1. cubic Cl6Cs2IrLi [Fm-3m]: PBEsol static dielectric constant κ 25.5
2. tetragonal ordered AlAs0.8Sb0.2 [I-4m2]: HSE12 theoretical Eg^dir 2.065 eV
3. rhombohedral Pb2STe4Zn3 [R3m]: HSE06 theoretical Eg^dir 1.005 eV, harmonic average of the effective mass of holes over crystal directions 0.337 mₑ
4. Al5N2P2As [Imm2]: PBEsol bulk modulus B0 114 GPa
5. cubic CaF6In [Fm-3m]: PET-MAD-S 1.6 (machine-learned potential) formation energy per atom -2.86 eV atom⁻¹
6. tetragonal LuP2Ti2Zr [I4mm], (001) in-plane biaxial strain of -1.5%: r2SCAN volume 16.7 A^3/atom
7. cubic F6ScZr [Fm-3m]: PBEsol Poisson's ratio (Hill) 0.339
8. monoclinic Ba2S2Se2Si [P2_1/m]: PBEsol bulk modulus B0 33 GPa
9. cubic C4V3Zr [Pm-3m]: HSE06 (remark: without LO-TO splitting) highest optical phonon frequency at Γ 831 cm^-1
10. MoN [P63/mmc], +1% uniaxial strain along [0001]: vdW-DF3-opt1 min. optical phonon freq. at Γ (imag. as negative) 111.4 cm^-1
11. rhombohedral AgI3 [R-3m]: PBEsol volume 37.6 A^3/atom
12. rhombohedral ordered Mg0.75Zn0.25O [R-3m], [0001] axis strained uniaxially by -1%: r2SCAN mean ε_trans 0.197 %
13. cubic NNi3Sn [Pm-3m]: PBEsol D(E) averaged from about 0.4 eV below to about 0.4 eV above EF 0.617 states/eV per atom, maximum zone-centre vibrational frequency of the computational cell 536.7 cm^-1
14. trigonal ordered Mg0.5Hg0.5S0.25Se0.75 [P3m1], (10-10)-plane biaxial strain: -3%, cell clamped out of plane: r2SCAN theoretical Eg 0.55 eV
15. monoclinic CdCu2SSiTe3 [Cm]: PBEsol harmonic average of the effective mass of holes over crystal directions 0.165 mₑ, isotropic shear modulus μ (Hill approximation) 24.29 GPa, isotropic Young's modulus in the Voigt–Reuss–Hill (VRH) scheme 64.41 GPa, maximum zone-centre vibrational frequency of the computational cell 427.6 cm^-1, E_mix (ref. Cu2CdSiS4 and Cu2CdSiTe4, both I-42m) 24.18 meV per atom, Poisson's ratio (Hill) 0.326
16. tetragonal BaMg2Sb2 [I4/mmm]: r2SCAN+rVV10 volume 30.6 A^3/atom; vs experiment: BaMg2Sb2 (P-3m1): volume 31.92 Å³/atom (diffraction)